Computed values

Task: estimate the revPBE result for IrPdGeSi (space group Pm).
Answer: electronic DOS in a window of about ±0.2 eV centered on the Fermi energy 0.192 states/eV per atom

Q: What does DFT (PBEsol) give for trigonal MoGeC2 (space group P3m1)?
A: The atomic volume is 12.3 Å³ per atom.

Q: What does DFT (PBE) give for CuPt-ordered GaAlAs2 (space group R3m) (-3% uniaxial strain along [1-100])?
A: The energy relative to the unstrained structure is 7.112 meV per atom and the uniaxial normal stress (compression negative) is -3.153 GPa.

Q: What does DFT (PBE) give for tetragonal NiCuAl3 (space group I4mm)?
A: The electronic DOS in a window of about ±0.2 eV centered on the Fermi energy is 0.405 states/eV per atom.

Q: What does HSE06@PBE give for Cs2ZnF4 (space group I4/mmm) (at 2 GPa)?
A: The calculated energy band gap is 7.24 eV.

Task: estimate the PET-OMat-S (machine-learned potential) result for C54 titanium disilicide (space group Fddd) ((001) plane strained biaxially by +2%).
Answer: atomic volume 14.6 Å³ per atom
When unstrained TiSi2 (Fddd) is measured, the volume is 14.14 Å³/atom (diffraction).

Task: estimate the GW (G₀W₀@PBE) result for trigonal ordered Hf0.5Zr0.5S2 (space group P-3m1) (under uniaxial strain of -1.6% in the [1-100] direction).
Answer: calculated smallest valence-to-conduction band gap at the same k-point 2.343 eV

Q: What does DFT (PBE) give for hexagonal Y2NiCoO6 (space group P-6m2) (remark: not the ground state)?
A: The electronic DOS in a window of about ±0.2 eV centered on the Fermi energy is 0.716 states/eV per atom, the spin polarization P close to the Fermi level is -68.34 % and the max. atomic spin moment m_s is 1.735 μB.

Task: estimate the PET-OMat-S (machine-learned potential) result for PdP2 (space group C2/c) (+0.5% biaxial strain in the (001) plane) (remark: without LO-TO splitting).
Answer: ω_max(Γ) 441 1/cm

Q: What does DFT (PBE) give for WAs2 (space group C2/m) (+1.5% uniaxial strain along [100])?
A: The largest As–ligand distance in the first coordination shell is 3.004 Å and the average transverse strain is -0.318 %.

Q: What does DFT (r2SCAN) give for tetragonal TaGeSi (space group I4mm) ((001) plane strained biaxially by -0.75%)?
A: The calculated energy band gap is 0.00 eV.
When unstrained TaGeSi (phase not stated) is measured, the band gap is 0 eV (metallic, no gap).

Q: What does DFT (PBEsol) give for orthorhombic lead sesquioxide (space group Cmcm) (under uniaxial strain of -2% in the [100] direction)?
A: The m_h* (harmonic average over directions) is 1.199 mₑ, the energy relative to the unstrained structure is 3.967 meV per atom and the uniaxial normal stress (compression negative) is -4.065 GPa.

Q: What does PBE+D3(BJ) give for tetragonal CsSnClI2 (space group P4/mmm) (under an applied pressure of 4 GPa)?
A: The atomic volume is 37.1 Å³ per atom.

Task: estimate the DFT-LDA result for tetragonal SrMnCoAs2 (space group I-4m2) ((001) plane strained biaxially by +1.6%).
Answer: electronic DOS in a window of about ±0.2 eV centered on the Fermi energy 0.557 states/eV per atom

Q: What does DFT (PBE) give for hexagonal close-packed iridium?
A: The Debye temperature from elastic wave velocities is 351.3 K.
Experimentally, Ir (Fm-3m) has a Debye temperature of 420 K (calorimetric, limit T to 0 K).

Task: estimate the DFT (PBE) result for L21 NbRu2Al (under an applied pressure of 1.5 GPa).
Answer: electronic DOS in a window of about ±0.2 eV centered on the Fermi energy 0.078 states/eV per atom

Task: estimate the DFT (PBE) result for CoNiGeSi (space group P4mm) (on the lattice of PtNiGeSi).
Answer: magnetic moment 0.09 μ_B/atom

Q: What does DFT (PBEsol) give for orthorhombic ordered W0.5Mo1.5NiPt (space group Pmm2) (in the unit cell of WMo3Ir2Pt2)?
A: The electronic DOS in a window of about ±0.2 eV centered on the Fermi energy is 0.862 states/eV per atom.

Task: estimate the DFT (PBE) result for hexagonal Fe3AuC2 (space group P6/mmm).
Answer: calculated k-mesh bandgap (can be wider than the actual bandgap, values under 0.1 eV given as 0) 0.00 eV

Task: estimate the DFT (PBEsol) result for monoclinic ordered Zr0.5Ti0.5Si (space group P21/m) ((100) plane strained biaxially by -1.5%).
Answer: electronic DOS in a window of about ±0.2 eV centered on the Fermi energy 0.299 states/eV per atom, energy relative to the unstrained structure 8.220 meV per atom and average in-plane stress (tensile positive) -5.171 GPa

Task: estimate the DFT (r2SCAN) result for orthorhombic NbWMoSi6 (space group Imm2) (under an applied pressure of 8 GPa).
Answer: largest Nb–ligand distance in the first coordination shell 2.634 Å and ΔV/V -3.499 %

Q: What does DFT (r2SCAN) give for rhombohedral Ba2MnB2O6 (space group R-3m)?
A: The max. atomic spin moment m_s is 4.560 μB.

Q: What does DFT (PBE) give for trigonal ZrSi3C3Sn (space group P3m1)?
A: The electronic DOS in a window of about ±0.2 eV centered on the Fermi energy is 0.278 states/eV per atom.

Q: What does PET-OMAD-S (machine-learned potential) give for hexagonal HfAuGa (space group P-6m2)?
A: The atomic volume is 17.7 Å³ per atom.